Calculated properties

We ran DFT (PBEsol) on MgSnF<sub>6</sub> (space group Fm-3m, #225) (remark: without LO-TO splitting) and found that its highest optical phonon frequency at Γ is 639 cm⁻¹.

We ran PET-MAD-S 1.6 (machine-learned potential) on BaMgCu2P2 (space group P-3m1) (+0.5% biaxial strain in the (11-20) plane) (remark: without LO-TO splitting) and found that its highest optical phonon frequency at Γ is 268 cm⁻¹.

When Zn<sub>2</sub>OSe (space group I-42d, #122) is calculated with DFT (PBEsol) (remark: without LO-TO splitting), the highest optical phonon frequency at Γ is 449 cm⁻¹.

We ran MACE-MPA-0 (machine-learned potential) on ordered NbHfGe<sub>0.5</sub>Si<sub>0.5</sub> (space group P4mm, #99) (at the lattice parameters of Nb<sub>2</sub>Ti<sub>2</sub>GeSi) (remark: without LO-TO splitting) and found that its highest optical phonon frequency at Γ is 432 cm⁻¹.

When MgCd<sub>2</sub>ZnSO<sub>3</sub> (space group Pm, #6) is calculated with DFT (r2SCAN) (remark: without LO-TO splitting), the highest optical phonon frequency at Γ is 534 cm⁻¹.

When SrZn2O3 (space group Immm) is calculated with rigid-ion Morse (force field) (remark: without LO-TO splitting), the highest optical phonon frequency at Γ is 644 cm⁻¹.

We ran PET-MAD-S 1.6 (machine-learned potential) on Cd2Pb2STe3 (space group P3m1) (on the lattice of Cd2Hg2STe3) (remark: without LO-TO splitting) and found that its highest optical phonon frequency at Γ is 263 cm⁻¹.

When chalcopyrite ZnSiP<sub>2</sub> (space group I-42d, #122) is calculated with DFT (PBEsol) (remark: without LO-TO splitting), the highest optical phonon frequency at Γ is 483 cm⁻¹. When it is measured, the highest zone-centre phonon is 494 cm⁻¹ (optical phonon spectroscopy).

We ran DFT (PBEsol) on Co2RhNi3Mg6 (space group Immm) (remark: without LO-TO splitting) and found that its highest optical phonon frequency at Γ is 344 cm⁻¹.

We ran SevenNet-0 (machine-learned potential) on Cr3Si-type Ti<sub>3</sub>Pt (at 1.5 GPa) (remark: without LO-TO splitting) and found that its highest optical phonon frequency at Γ is 217 cm⁻¹.

When TiAu<sub>2</sub>Cd (space group Fm-3m, #225) is calculated with PET-OMat-S (machine-learned potential) (remark: without LO-TO splitting), the highest optical phonon frequency at Γ is 152 cm⁻¹.

We ran PBEsol+D3(BJ) on Li<sub>2</sub>ZnCl<sub>2</sub>Br<sub>2</sub> (space group Cmmm, #65) (remark: without LO-TO splitting) and found that its highest optical phonon frequency at Γ is 370 cm⁻¹.

We ran DFT (r2SCAN) on Mg3Zn2S3Se2 (space group R3m) (remark: without LO-TO splitting) and found that its highest optical phonon frequency at Γ is 390 cm⁻¹.

When LaIrCo<sub>2</sub> (space group R-3m, #166) (at the lattice parameters of LaFeCo<sub>2</sub>) is calculated with SevenNet-0 (machine-learned potential) (remark: without LO-TO splitting), the highest optical phonon frequency at Γ is 222 cm⁻¹.

When ordered Mg<sub>0.5</sub>Cd<sub>0.25</sub>Hg<sub>0.25</sub>S<sub>0.75</sub>Se<sub>0.25</sub> (space group Pm, #6) is calculated with hybrid DFT (HSE06) (remark: without LO-TO splitting), the highest optical phonon frequency at Γ is 339 cm⁻¹.

When ZnZrTa (space group Cmme, #67) is calculated with PET-OMAD-S (machine-learned potential) (remark: without LO-TO splitting), the highest optical phonon frequency at Γ is 207 cm⁻¹.

When ordered Ba<sub>0.5</sub>Sr<sub>0.5</sub>Al<sub>2</sub>O<sub>4</sub> (space group P-31m, #162) is calculated with MACE-MPA-0 (machine-learned potential) (remark: without LO-TO splitting), the highest optical phonon frequency at Γ is 911 cm⁻¹.

When ordered In<sub>0.75</sub>Ga<sub>0.25</sub>P<sub>0.5</sub>As<sub>0.5</sub> (space group Amm2, #38) (applied [100]–[010] shear of +2.25%) is calculated with DFT (r2SCAN) (remark: doubtful: the differences between the cells may be largely numerical noise or rounding; without LO-TO splitting), the highest optical phonon frequency at Γ is 329 cm⁻¹.

When CaGe (space group Cmcm) (-3% biaxial strain in the (001) plane) is calculated with DFT (r2SCAN) (remark: without LO-TO splitting), the highest optical phonon frequency at Γ is 242 cm⁻¹.

We ran DFT (r2SCAN) on CaYIr2Ga (space group Imm2) (remark: without LO-TO splitting) and found that its highest optical phonon frequency at Γ is 230 cm⁻¹.

We ran DFT (PBEsol) on SrMg<sub>2</sub>PtGe (space group I4mm, #107) (remark: without LO-TO splitting) and found that its highest optical phonon frequency at Γ is 280 cm⁻¹.

When K<sub>2</sub>CaCl<sub>4</sub> (space group C2/m, #12) is calculated with DFT (PBEsol) (remark: without LO-TO splitting), the highest optical phonon frequency at Γ is 251 cm⁻¹.

When LiAgP2 (space group C2/m) is calculated with PET-MAD-S 1.6 (machine-learned potential) (remark: without LO-TO splitting), the highest optical phonon frequency at Γ is 484 cm⁻¹.

When Pb<sub>3</sub>CdTe<sub>4</sub> (space group Pmmm, #47) (biaxially strained by +2% in the (001) plane) is calculated with DFT (r2SCAN) (remark: without LO-TO splitting), the highest optical phonon frequency at Γ is 114 cm⁻¹.